{"compound": "MoS2SeTeW", "space_group": "No. 156", "method": "HSE", "theoretical band gap [eV]": 0.00}
{"compound": "Br2NpO", "space_group": "No. 8", "method": "HSE", "theoretical band gap [eV]": 2.60}
{"compound": "calcium magnesium gold antimonide CaMgAu2Sb2", "space_group": "No. 6", "method": "r²SCAN", "theoretical band gap [eV]": 0.00}
{"compound": "Ge4Sb2Te7", "space_group": "No. 166", "method": "GW (G0W0 from HSE06)", "theoretical band gap [eV]": 0.59}
{"compound": "sodium lithium plutonium selenide Na3LiPu2Se6", "space_group": "No. 12", "method": "HSE", "theoretical band gap [eV]": 1.15}
{"compound": "Ac2BrNS", "space_group": "No. 12", "method": "HSE", "theoretical band gap [eV]": 2.11}
{"compound": "barium gallium aluminum selenide BaGaAlSe4", "space_group": "No. 125", "method": "HSE", "theoretical band gap [eV]": 2.87}
{"compound": "Br3MnN", "space_group": "No. 12", "method": "r²SCAN+U+rVV10", "theoretical band gap [eV]": 0.73}
{"compound": "Sr2CaMoO6", "space_group": "P21/c", "method": "HSE", "theoretical band gap [eV]": 3.79, "experiment": "band gap 2.7 eV (powder, diffuse reflectance)"}
{"compound": "FeAs2", "space_group": "Pnnm", "method": "r²SCAN", "theoretical band gap [eV]": 0.51, "experiment": "band gap 0.2 eV (marcasite, single crystal, electrical resistivity)"}
{"compound": "copper manganese sulfide CuMn2S4", "space_group": "No. 227", "method": "HSE", "theoretical band gap [eV]": 0.00}
{"compound": "sodium strontium bismuth selenide NaSrBiSe3", "space_group": "No. 11", "method": "HSE", "theoretical band gap [eV]": 2.21}
{"compound": "lead indium neptunium chloride PbInNpCl6", "space_group": "No. 163", "method": "HSE", "theoretical band gap [eV]": 3.44}
{"compound": "manganese iron arsenide Mn2FeAs2", "space_group": "No. 72", "method": "r²SCAN", "theoretical band gap [eV]": 0.00}
{"compound": "Zr2RhGa2 intermetallic", "space_group": "No. 12", "method": "r²SCAN", "theoretical band gap [eV]": 0.00}
{"compound": "Zr5Mn4Zn intermetallic", "space_group": "No. 123", "method": "r²SCAN", "theoretical band gap [eV]": 0.00}